DFT results

## GeSi₂N₄ in No. 9
revPBE results
computed smallest direct gap: 3.638 eV

## Sn₂HfGeN₄ in No. 8
GW (G₀W₀@PBE) results
computed smallest direct gap: 2.128 eV

## tetragonal SiS2 in I-42d, +0.75% biaxial strain in the (001) plane
DFT (LDA) results
computed smallest direct gap: 2.754 eV

## HfF₂I₂ in No. 65, external pressure of 1 GPa
PBE+D3(BJ) results
computed smallest direct gap: 1.568 eV

## ordered Hf₀.₂₅Zr₀.₂₅Ti₀.₅S₂ in No. 35
DFT-HSE06 results
remark: doubtful: the step to a band edge, which was taken from another method's bands, may not hold here
computed smallest direct gap: 0.804 eV

## ordered Ge₀.₅Si₀.₅O₂ in No. 20, -1% strain applied along the [001] axis
DFT-r2SCAN results
computed smallest direct gap: 4.860 eV

## beta-SiC, +3% strain along [110], no Poisson relaxation
GLLB-SC results
computed smallest direct gap: 5.225 eV
measured: unstrained SiC (3C, F-43m): smallest direct gap 6.0 eV (298 K)

## GaP, +2% strain applied along the [110] axis
GW (G₀W₀@PBE) results
computed smallest direct gap: 2.565 eV
measured: unstrained GaP (zincblende, F-43m): smallest direct gap 2.78 eV (300 K, at zone centre)

## ordered AlAs₀.₇₅Sb₀.₂₅ in No. 8
DFT (LDA) results
computed smallest direct gap: 0.936 eV

## K₂PdBr₄ in No. 123
HSE06@PBE results
computed smallest direct gap: 2.614 eV
measured: optical gap 1.82 eV (single crystal, 8 K, optical absorption)

## GeZr₂O₆ in No. 71
DFT-PBE results
computed smallest direct gap: 1.011 eV

## Li₂ZnGeO₄ in No. 12
GW (G₀W₀@PBEsol) results
computed smallest direct gap: 5.163 eV

## MgO
PBE0@PBE results
computed smallest direct gap: 7.580 eV
measured: band gap 7.7 eV (rock salt)

## ordered BeZn₀.₅Cd₁.₅S₀.₅Se₂.₅ in No. 156
DFT-HSE06 results
computed smallest direct gap: 1.669 eV

## SrIn2SbP in P63mc
PBE0@PBE results
computed smallest direct gap: 0.535 eV

## ordered Na₀.₅Li₀.₅NbO₃ in No. 146, -0.8% strain applied along the [0001] axis
GLLB-SC results
computed smallest direct gap: 5.731 eV

## ZrGeSi₄N₈ in No. 6
HSEsol results
computed smallest direct gap: 3.919 eV

## Ba2H3NO6 in P-62m
WC results
computed smallest direct gap: 2.422 eV

## Pb₂FeH₆ in No. 225
LDA (VWN) results
computed smallest direct gap: 0.679 eV

## Mo2Se3Te in P3m1, -2.25% biaxial strain in the (0001) plane
PBE+D2 results
computed smallest direct gap: 1.109 eV
measured: Mo2Se3Te (alloy, P63/mmc): optical gap 1.42 eV (1 layer, photoluminescence peak)

## Ga₂AlBN₄ in No. 156
r2SCAN+rVV10 results
computed smallest direct gap: 3.062 eV

## ordered AlTe₀.₅Se₀.₅ in No. 187, [112̄0], [0001] shear strain component = +4.5%
DFT-HSE06 results
computed smallest direct gap: 2.014 eV

## InGaAl4N6 in Cm, -0.8% biaxial strain in the (100) plane
HSE06@PBE results
computed smallest direct gap: 3.730 eV

## rock-salt InN in Fm-3m, on the lattice of ZrN
LAK results
computed smallest direct gap: 1.831 eV
measured: unstrained InN (P63mc): band gap 0.7 eV (photoluminescence)

## Bi4AsO4Br in C2/m
PBEsol0 results
computed smallest direct gap: 1.402 eV

## SnO₂ in No. 180
HSE06@PBE results
computed smallest direct gap: 3.530 eV
measured: SnO2 (P42/mnm): band gap 3.5 eV (approximate)

## GaS in No. 166
r2SCANh results
computed smallest direct gap: 2.425 eV
measured: GaS (3-layer polytype, R-3m): band gap 2.55 eV (film, room-temperature photoluminescence)

## ordered Hf₀.₂₅Zr₀.₂₅Ti₀.₅O₂ in No. 6, -1% strain applied along the [001] axis
DFT-PBE results
computed smallest direct gap: 3.486 eV

## AlN in No. 225, external pressure of 3 GPa
PW91 results
computed smallest direct gap: 5.553 eV
measured: AlN (F-43m): smallest direct gap 5.93 eV (film, spectroscopic ellipsometry)

## w-BN in No. 186, under biaxial strain of +1.5% in the (0001) plane, other dimensions fixed
GW (G₀W₀@PBE) results
computed smallest direct gap: 10.02 eV
measured: BN (hexagonal (layered), P63/mmc): smallest direct gap 6.42 eV (film, 300 K, photocurrent excitation spectroscopy)

## K₂TaSbO₆ in No. 123, +3% strain along [110], no Poisson relaxation
rSCAN results
computed smallest direct gap: 1.556 eV

## dolomite CaMgC₂O₆
PW91 results
computed smallest direct gap: 5.500 eV